Computed values

orthorhombic bismuth metasilicate in Cmc2_1, -2% uniaxial strain along [100] / optB88-vdW / computed lowest direct bandgap: 2.596 eV
ilmenite-type LiNbO3 in R-3, -0.5% biaxial strain in the (0001) plane / DFT-PBEsol / computed lowest direct bandgap: 3.976 eV; vs observed: unstrained LiNbO3 (R3c): smallest direct gap = 4.3 eV (single crystal, 298 K, direct transition)
Ca3SiO in Imma, -1.2% uniaxial strain along [010] / ωB97X / computed lowest direct bandgap: 3.967 eV; vs observed: unstrained Ca3SiO (Imma): band gap = 0.87 eV (powder, diffuse reflectance)
γ-P3N5 in Imm2, at 4 GPa / hybrid DFT (HSE06) / computed lowest direct bandgap: 4.866 eV
CsGaSbH in P3m1 / DD-RSH-CAM / computed lowest direct bandgap: 1.220 eV
Rb2NbSeCl5 in I4mm, at 4 GPa / HLE16 / computed lowest direct bandgap: 1.510 eV
PtS6F2 in C2/m / rVV10 / computed lowest direct bandgap: 1.617 eV
Y2SiMoO8 in I-4, +2.4% biaxial strain in the (001) plane / DFT-PBEsol / computed lowest direct bandgap: 2.482 eV
KBaSeI in P4/mmm / DFT (LDA) / computed lowest direct bandgap: 2.002 eV
Ca3Al2Te6 in R3 / DFT (r2SCAN) / computed lowest direct bandgap: 1.230 eV
barium dioxide in Cmcm / DFT-PBEsol / computed lowest direct bandgap: 2.796 eV
LaN in P63/mmc / DFT-PBEsol / computed lowest direct bandgap: 0.208 eV
RbYF4 in P4/mmm / CAM-B3LYP / computed lowest direct bandgap: 11.82 eV
MgZn5S4Se2 in P3m1, +2% biaxial strain in the (0001) plane / r²SCAN+D3(BJ)-ATM / computed lowest direct bandgap: 2.144 eV
CuGa2AsSe2 in I-4m2 / hybrid DFT (HSE06) / computed lowest direct bandgap: 0.950 eV
HgAl2Te4 in I-4 / DFT (LDA) / computed lowest direct bandgap: 1.229 eV
LiVO2 in P6_3/mmc, on the lattice of LiNbO2 / hybrid DFT (HSE06) / computed lowest direct bandgap: 1.249 eV
Rb4Li2BiSb in Amm2, +3% uniaxial strain along [001] / evGW0@PBEsol / computed lowest direct bandgap: 1.365 eV
ZrSnO4 in Cmmm / RS-DDH / computed lowest direct bandgap: 4.277 eV
AlB7N8 in P3m1 / RS-DDH / computed lowest direct bandgap: 6.508 eV
Cs2ZnGeCl6 in Fm-3m / DFT (LDA) / computed lowest direct bandgap: 2.489 eV
ScTiNO2 in I2_12_12_1 / DFT-PBEsol / computed lowest direct bandgap: 1.699 eV
CsRbNaAlH6 in F-43m, +0.5% biaxial strain in the (001) plane / AM05 / computed lowest direct bandgap: 2.451 eV
ordered Al0.5Ga0.5Se in Cm / DFT (LDA) / computed lowest direct bandgap: 1.427 eV
Zn3S2Te in I-4m2, +3.6% biaxial strain in the (001) plane, other dimensions held / DFT (LDA) / computed lowest direct bandgap: 1.040 eV
BaLa2O4 in Cmcm / evGW0@PBEsol / computed lowest direct bandgap: 4.263 eV
ordered Mg0.4Cd0.6Te in I-4m2, +0.8% uniaxial strain along [100] / hybrid DFT (HSE06) / computed lowest direct bandgap: 2.114 eV; vs observed: Mg0.4Cd0.6Te (alloy, F-43m): band gap = 2.35 eV (film, 5 K)
chalcopyrite CuBS2 / GW (G0W0 from HSE06) / computed lowest direct bandgap: 2.796 eV; vs observed: band gap = 3.61 eV (powder, UV-Vis diffuse reflectance)
15R-zinc(II) sulfide, -3% uniaxial strain along [1-100] / DFT-PBEsol / computed lowest direct bandgap: 2.049 eV; vs observed: unstrained ZnS (β, F-43m): band gap = 3.54 eV (300 K)
Al3NP2 in P6_3mc, at 7.5 GPa / hybrid DFT (HSE06) / computed lowest direct bandgap: 0.959 eV
zinc-blende beryllium selenide in F-43m, -1.6% biaxial strain in the (110) plane / TASK / computed lowest direct bandgap: 6.159 eV; vs observed: unstrained BeSe (zincblende, F-43m): smallest direct gap = 5.5 eV (direct gap at zone centre)
Y2InSbO7 in Ama2, on the lattice of Y2InBiO7 / hybrid DFT (HSE06) / computed lowest direct bandgap: 4.205 eV; vs observed: unstrained Y2InSbO7 (pyrochlore, Fd-3m): optical gap = 2.62 eV